[HSE06 hybrid DFT] AlV2O (space group P6_3/mmc, hexagonal): calculated band gap = 0.00 eV
[GGA-PBEsol] corundum V2O3 (space group R-3c, rhombohedral), +1% isotropic strain within the (11-20) plane (remark: without LO-TO splitting): top optical phonon = 618 cm⁻¹
[BEEF-vdW] Al2CoFe (space group Fm-3m, cubic), P = 5 GPa: volume = 11.4 Å³ per atom
[rVV10] PNO2Cl6 (space group C2/m, monoclinic) (remark: doubtful): hole mass (harmonic mean over directions) = 2.700 m_e
[WC] Al3AuPd2 (space group P4/mmm, tetragonal), lattice parameters set to Pd2NiAl3 values: calculated band gap = 0.00 eV
[r2SCAN meta-GGA] Al2CuRh (space group P6_3mc, hexagonal): resistivity from phonons at 300 K (in the basal plane) = 10.22 μΩ cm, resistivity from phonons at 300 K (along c) = 15.16 μΩ cm, electron-phonon coupling constant λ = 0.386, electrons' mean free path at 300 K = 9.313 nm
[r2SCAN meta-GGA] CuPd (space group R-3m, rhombohedral), lattice parameters set to PdAg values: calculated band gap = 0.00 eV [expt.: unstrained CuPd (Pm-3m): band gap = 0 eV (metallic, no gap)]
[GGA-PBEsol] Hg3Mg4S6Se (space group R3m, rhombohedral), P = 1 GPa (remark: without LO-TO splitting): top optical phonon = 388 cm⁻¹
[vdW-DF3-opt2] ordered Sn0.25Ge0.75 (space group Cm, monoclinic): volume = 25.8 Å³ per atom
[r2SCAN meta-GGA] α-PbO2-type GeO2 (space group Pbcn, orthorhombic), -0.75% isotropic strain within the (001) plane: volume = 9.0 Å³ per atom [expt.: unstrained GeO2 (P42/mnm): volume = 9.23 Å³/atom (diffraction)]
[DFT-LDA] Mg2SSe (space group P-4m2): volume = 23.5 Å³ per atom
[r2SCAN meta-GGA] NaInO2 (space group R3m): energy of formation = -1.86 eV per atom
[rVV10] TiSSe (space group Pmn2_1, orthorhombic), lattice parameters set to SnSSe values: lowest optical phonon at the zone centre (negative if imaginary) = -53.89 cm⁻¹
[SevenNet-l3i5 (machine-learned potential)] AlCu2Mo (space group P2/m, monoclinic) (remark: without LO-TO splitting): top optical phonon = 358 cm⁻¹
[r2SCAN meta-GGA] LaCoPtAs2 (space group I-4m2): calculated band gap = 0.00 eV
[PET-OMat-S (machine-learned potential)] FeCr3Mo2 (space group R-3m, rhombohedral), -3% [11-20] uniaxial strain (remark: without LO-TO splitting): top optical phonon = 384 cm⁻¹
[HSE06 hybrid DFT] Zn4PbTe2Se3 (space group Cm, monoclinic): volume = 27.9 Å³ per atom
[PET-OMAD-S (machine-learned potential)] MgLaAgP2 (space group P3m1): elastic constant C44 = 36.43 GPa, Poisson's ratio (Hill average) = 0.288, longitudinal speed of sound in a polycrystal = 4.909 km/s, transverse speed of sound in a polycrystal = 2.678 km/s, elastic Debye temperature = 320.9 K
[DFT-LDA] BaTeBr (space group Immm, orthorhombic): calculated smallest direct gap = 0.842 eV
[MS0] ZrCuIn (space group P63/mmc): energy of formation = -0.33 eV per atom
[GGA-PBEsol] VNbBr6 (space group I4/mmm, tetragonal): density of states within about 0.4 eV of the Fermi level = 0.733 states/eV per atom, highest zone-centre vibration of the computed cell = 224.8 cm⁻¹
[HISS] Cu4RhMo (space group F-43m, cubic): calculated band gap = 0.00 eV
[GGA-PBEsol] AgYSrSe3 (space group Cmcm, orthorhombic): transverse speed of sound in a polycrystal = 1.645 km/s, elastic Debye temperature = 189.5 K
[GGA-PBEsol] Zn3BeSeS3 (space group Pmm2, orthorhombic): energy of formation = -0.83 eV per atom